Simulation summary

[DFT (LDA)] AlB3Sb4 (space group C2/m, No. 12): density of states within about 0.4 eV of the Fermi energy = 0.117 states/eV per atom
[DFT-PBE] CoFe (space group Imma), started as Imma: N(E_F) = 0.657 states/eV per atom, average v_F = 3.866 10⁵ m/s, spin polarization near E_F = -58.08 %, largest atomic spin magnetic moment = 2.701 Bohr magnetons; vs lab value: CoFe (CuZn type, Pm-3m): ordered moment 3 μB (for Fe, ordered state)
[PET-OMat-S (machine-learned potential)] TiCrP (space group P-62m): cell volume per atom = 13 Å³ per atom; vs lab value: volume 12.96 Å³/atom (diffraction)
[rev-vdW-DF2] W2Mo2S3Te5 (space group Pm): lattice parameter a = 5.861 angstrom, cell parameter along the b axis = 3.388 angstrom, length of lattice vector c = 13.58 angstrom, crystal density = 7.966 g/cc, average distance from each atom to its closest neighbor = 2.602 angstrom, angle β between the conventional lattice vectors a and c = 90.05 degrees
[optB88-vdW] beta1-V2H: density of states within about 0.2 eV of the Fermi energy = 0.734 states/eV per atom, average v_F = 3.351 10⁵ m/s
[DFT (LDA)] BaMg2P2 (space group P-3m1, No. 164), (0001) in-plane biaxial strain of +1.5%: average electron effective mass = 0.38 m_0
[revPBE+D3(BJ)] hcp Ag (space group P63/mmc, No. 194), (0001) in-plane biaxial strain of -2% (remark: doubtful): ΔE vs. the undeformed cell = 10.40 meV per atom
[DFT-PBE] MnFe7B4 (space group Cmm2, No. 35), (001) in-plane biaxial strain of +2.4%: net magnetic moment μ = 1.1 μB/atom
[MACE-MPA-0 (machine-learned potential)] RuCo2Si6 (space group P-3m1, No. 164), uniaxially strained by +3% along [0001]: cell volume per atom = 14 Å³ per atom
[DFT-PBE] SrCd2P2 (space group P-3m1, No. 164) (remark: without LO-TO splitting): highest phonon wavenumber at q = 0 (without LO–TO splitting) = 245 cm-1
[DFT-PBE] Cu3TaSe4 (space group P-43m, No. 215): bulk elastic modulus = 33 GPa
[DFT-r2SCAN] PtPd3Ge2Si2 (space group Pm), at 6 GPa: calculated bandgap energy = 0.0 eV
[rev-vdW-DF2] WReSeTe3 (space group P3m1, No. 156): cell volume per atom = 24 Å³ per atom
[MACE-MPA-0 (machine-learned potential)] HfZrGe2O8 (space group I-4m2, No. 119): bulk elastic modulus = 194 GPa
[MACE-MPA-0 (machine-learned potential)] Ga2ScAlO6 (space group R3, No. 146): enthalpy of formation = -2.7 eV atom⁻¹
[DFT-HSE06] 2H-SnS2, (0001) in-plane biaxial strain of -2.4%: calculated direct gap E_g,dir = 2.739 eV; vs lab value: unstrained SnS2 (P-3m1): smallest direct gap 2.88 eV (optical measurement)
[DFT-r2SCAN] ThTc2Si2 (space group I4/mmm): lowest optical phonon frequency at Γ (imaginary shown as negative) = 77.29 cm-1
[DFT-PBE] gamma-Li3AsO4, (001) in-plane biaxial strain of +1.5%: longest As bond length in the first coordination shell = 1.731 angstrom, out-of-plane strain normal to (001) = -1.114 %
[DFT-PBE] WTaS4, sheet: average distance from each atom to its closest neighbor = 2.436 angstrom, separation of the outermost nuclei along the surface normal = 3.136 angstrom, lattice parameter a = 3.272 angstrom, cell parameter along the b axis = 5.684 angstrom, Ta-site bond length averaged over the 6 nearest neighbours = 2.465 angstrom
[DFT (LDA)] WC-type MoN: density of states within about 0.2 eV of the Fermi energy = 0.524 states/eV per atom, average v_F = 6.469 10⁵ m/s
[DFT-HSE06] MoSe2, sheet: calculated bandgap energy = 2.1 eV
[DFT-PBEsol] BaSrHfTiO6 (space group F-43m), at 10 GPa: calculated direct gap E_g,dir = 2.592 eV
[DFT-r2SCAN] CoNi3Si2 (space group Pmc21), +3% shear strain between [100] and [010]: average distance from each atom to its closest neighbor = 2.276 angstrom, shortest Co–X distance (X in the first shell) = 2.293 angstrom, longest Co bond length in the first coordination shell = 2.714 angstrom
[PET-OMat-S (machine-learned potential)] V3ReS6Se2 (space group P3m1, No. 156) (remark: doubtful: it includes the strain energy of another functional's geometry): enthalpy of formation = -0.7 eV atom⁻¹
[DFT (LDA)] Ge4SSe3 (space group Pm, No. 6), pressurized to 2 GPa (remark: doubtful): harmonic average of the effective mass of holes over crystal directions = 0.442 m_0
[GW (G0W0 from PBE)] Ba2ZrTiO6 (space group Fm-3m, No. 225), uniaxial [111] strain of -1.5%, laterally clamped: calculated bandgap energy = 3.7 eV; vs lab value: unstrained Ba2ZrTiO6 (alloy, Pm-3m): band gap 3.3 eV (diffuse reflectance)
[PET-OMat-S+D3(BJ) (machine-learned potential)] HfS2 (space group P63mc, No. 186): cell volume per atom = 22 Å³ per atom
[DFT-PBE] MgZrBi2 (space group R-3m, No. 166), uniaxially strained by +1% along [0001]: density of states within about 0.2 eV of the Fermi energy = 0.462 states/eV per atom, average v_F = 4.801 10⁵ m/s
[DFT-PBE] SnSe2, sheet: EA = 5.3 eV
[DFT-PBEsol] cubic perovskite CsMgF3: calculated bandgap energy = 6.9 eV
[HSE06@PBE] Ga4B3P7 (space group Cm, No. 8), uniaxially strained by +1.5% along [001]: calculated bandgap energy = 1.4 eV
[AM05] Mn3Sn (space group P63/mmc, No. 194), AFM, alternating (0001) planes: cell volume per atom = 13 Å³ per atom